First-principles data

We ran r²SCAN on ZnMgHgS₃ (Cm, #8) and found that its m_e* is 0.17 m_0. We ran LDA on Pt₂FeNb (P4/mmm, #123) and found that its atomic volume is 14.0 Å^3/atom. We ran MACE-MPA-0 (machine-learned potential) on AlNi₂Mg (P4/mmm, #123) and found that its frequency of the lowest Γ-point optical mode (negative values denote imaginary frequencies) is 142.7 cm^-1. When Sn₂RbCsO₃ (R3̄m, #166) ((101̄0) plane strained biaxially by -2.4%) is calculated with PET-OMAD-S (machine-learned potential), the frequency of the lowest Γ-point optical mode (negative values denote imaginary frequencies) is 44.23 cm^-1. When Al₂AgLiSe₄ (I4̄2m, #121) is calculated with PET-OMAD-S (machine-learned potential), the atomic volume is 23.3 Å^3/atom. When Ru2Al3 (I4/mmm) is calculated with r²SCAN, the cell length a is 3.075 Å, the lattice parameter c is 14.30 Å, the ρ is 6.954 g/cc and the mean nearest-neighbour distance is 2.541 Å. When ZrScLa₂P₄ (P2/m, #10) (in the Y₂ScZrP₄ lattice) is calculated with PBEsol, the room-temperature resistivity is 16.1 μΩ cm. We ran GW (G₀W₀@HSE06) on Bi₂SrO₄ (R3̄m, #166) and found that its calculated band-gap energy is 3.57 eV. When Mg₂SrH₆ (P4/mmm, #123) (at p = 8 GPa) is calculated with r²SCAN (remark: without LO-TO splitting), the maximum zone-center phonon frequency (no LO-TO splitting) is 2120 cm^-1. When Ga₄HgSb₄Te (R3m, #160) is calculated with PBEsol, the compression modulus is 49 GPa. When CdP₂O₆ (P3̄1m, #162) is calculated with SCAN+rVV10 (remark: doubtful), the orientationally averaged effective hole mass (harmonic average) is 1.229 m_0. We ran PBEsol+SOC on Pd₅FeV₂ (I4/mmm, #139) (in the Co₂FePd₅ lattice) and found that its calculated band-gap energy is 0.00 eV. When OsRbF₆ (R3̄m, #166) is calculated with HSE06, the ρ is 4.580 g/cc, the mean nearest-neighbour distance is 2.024 Å, the cell length a is 7.874 Å and the lattice parameter c is 7.894 Å. We ran PBEsol on ordered Sc₀.₅In₀.₅N (R3m, #160) and found that its Debye temperature from elastic wave velocities is 402.4 K. When AlMoB₄ (P6/mmm, #191) is calculated with MACE-MPA-0 (machine-learned potential) (remark: without LO-TO splitting), the maximum zone-center phonon frequency (no LO-TO splitting) is 843 cm^-1. When SnC2N2S2 (P-1) is calculated with HSE06, the calculated band-gap energy is 3.16 eV. In the lab, it shows an optical gap of 3.37 eV (powder, diffuse reflectance). When TiMoCN (R-3m) is calculated with PET-OMAD-S (machine-learned potential), the G_H is 106.6 GPa, the isotropic Young's modulus in the Voigt–Reuss–Hill (VRH) scheme is 281.6 GPa, the c11 is 361.6 GPa, the c12 is 147.9 GPa, the c13 is 248.2 GPa and the c33 is 422.8 GPa. We ran HSE06 on Ba4CaSe5 (R-3m) (+1.12% shear strain between [0001] and [1-100]) and found that its calculated direct band gap is 3.031 eV. When Al₃GaN₃As (Cm, #8) (at p = 8 GPa) is calculated with PBEsol (remark: without LO-TO splitting), the maximum zone-center phonon frequency (no LO-TO splitting) is 673 cm^-1. When ZnCdMg₂Te₄ (P4̄2m, #111) is calculated with PBEsol, the Debye temperature from elastic wave velocities is 183.6 K. We ran PBEsol on RbLi2YCl6 (R-3) (+5.4% shear strain between [0001] and [1-100]) and found that its ΔE vs. the undeformed cell is 1.406 meV atom⁻¹ and its shearing stress (τ) is 0.292 GPa. When PdScP (F4̄3m, #216) is calculated with WC (remark: without LO-TO splitting), the maximum zone-center phonon frequency (no LO-TO splitting) is 264 cm^-1. We ran PBEsol on Zn₃SeTe₂ (P4̄m2, #115) and found that its frequency of the lowest Γ-point optical mode (negative values denote imaginary frequencies) is 38.69 cm^-1, its orientation-averaged phonon thermal conductivity at 300 K is 10.75 W m-1 K-1, its lattice thermal conductivity κ_⊥ (normal to c) at 300 K is 11.62 W m-1 K-1, its κ_L,c(300 K) is 9.023 W m-1 K-1 and its lattice thermal conductivity (κ_xx + κ_yy + κ_zz)/3 at 300 K with one isotope per element is 11.09 W m-1 K-1. We ran SevenNet-0 (machine-learned potential) on La₆N₂O₂Se₃S (Cm, #8) and found that its compression modulus is 52 GPa. We ran PBEsol+U on Mg3ZnS3Te (R3m) and found that its atomic volume is 23.8 Å^3/atom. When InFe₃ (Pm3̄m, #221) is calculated with MS-B86bl, the density of states within about 0.2 eV of the Fermi energy is 0.533 states/eV per atom, the Fermi velocity averaged over the Fermi surface is 3.388 10⁵ m/s, the spin polarization P close to the Fermi level is -45.56 % and the maximum local spin moment is 2.511 Bohr magnetons. When PtCa₂Se (R3̄m, #166) is calculated with PET-OMat-S+D3(BJ) (machine-learned potential), the G_H is 29.23 GPa, the isotropic Young's modulus in the Voigt–Reuss–Hill (VRH) scheme is 73.92 GPa, the c11 is 88.65 GPa, the c12 is 29.89 GPa, the c13 is 36.32 GPa and the c33 is 88.76 GPa. When Pd₂VTa (P4mm, #99) is calculated with rev-vdW-DF2, the density of states within about 0.2 eV of the Fermi energy is 0.913 states/eV per atom and the Fermi velocity averaged over the Fermi surface is 2.801 10⁵ m/s. We ran r²SCAN on Ca2YAuO6 (Fm-3m) (remark: doubtful) and found that its m_e* is 0.48 m_0. We ran PET-OMat-S (machine-learned potential) on Ni₃S (Cmcm, #63) and found that its frequency of the lowest Γ-point optical mode (negative values denote imaginary frequencies) is 59.91 cm^-1. We ran r²SCAN on PbZrBa₂O₆ (Fm3̄m, #225) (uniaxial strain ε = -0.5% along [111]) and found that its cell length a is 8.476 Å, its ρ is 7.298 g/cc, its mean nearest-neighbour distance is 2.271 Å, its shortest center-to-vertex distance in the Ba coordination polyhedron is 2.989 Å, its largest Ba–ligand distance in the first coordination shell is 3.003 Å and its mean strain normal to the load axis is 0.136 %. When InCdSbSe (R3m, #160) is calculated with r²SCAN, the atomic volume is 32.2 Å^3/atom.